Computed values

We ran DFT-PBEsol on Sc2Ti2O7 (C2/m) (-0.75% uniaxial deformation along [100]) and found that its average volume per atom is 13.0 Å³/atom. We ran CHGNet 0.3.0+D3(BJ) (machine-learned potential) on ScAlN2 (R-3m) (+2% biaxial strain in the (0001) plane, other dimensions held) and found that its strain energy per atom is 9.816 meV/atom and its average in-plane stress (σxx + σyy)/2 (tensile > 0) is 7.878 GPa. When P2Se3 (P21/c) (-1.2% uniaxial strain along [100]) is calculated with PBE+D3(BJ), the unit-cell edge length a is 5.434 Å, the unit-cell parameter b is 13.32 Å, the lattice parameter c is 8.213 Å, the D_calc is 4.101 g/cc, the average nearest-neighbor distance ⟨dNN⟩ is 2.303 Å and the minimum first-shell distance around P is 2.294 Å. When ordered HgS0.5Se0.5 (P3m1) (+2% uniaxial deformation along [0001]) is calculated with Stillinger-Weber (force field) (remark: without LO-TO splitting), the ω_max(Γ) is 336 cm-1. We ran DFT-PBEsol on tetragonal BaTiO3 and found that its average volume per atom is 12.8 Å³/atom. Measurements on it find a volume of 12.85 Å³/atom (diffraction). We ran DFT-PBEsol on NbCr2C3 (P-62m) (under 10 GPa pressure) and found that its average volume per atom is 8.9 Å³/atom. We ran DFT-r2SCAN on TaNb2P3 (Cm) and found that its D_calc is 7.990 g/cc, its average nearest-neighbor distance ⟨dNN⟩ is 2.537 Å, its unit-cell edge length a is 8.796 Å, its unit-cell parameter b is 3.327 Å, its lattice parameter c is 6.652 Å and its angle between the a and c axes of the conventional cell is 101.0 °. We ran DFT-r2SCAN on B1 LiCl (under 4.5 GPa pressure) and found that its effective mass of electrons is 0.42 mₑ. When Ta3MoTe8 (P-6m2) is calculated with rev-vdW-DF2, the average volume per atom is 26.5 Å³/atom. When DyYN2 (P4/mmm) is calculated with MACE-MPA-0 (machine-learned potential) (remark: without LO-TO splitting), the ω_max(Γ) is 428 cm-1. When RuPBr (P-6m2) (under 1.5 GPa pressure) is calculated with rVV10, the net magnetization is 0.59 μ_B/atom. We ran revPBE on ordered In0.125Ga0.75Al0.125N (P-42m) ((001) plane strained biaxially by -2.4%) and found that its calculated minimum direct energy gap is 1.606 eV.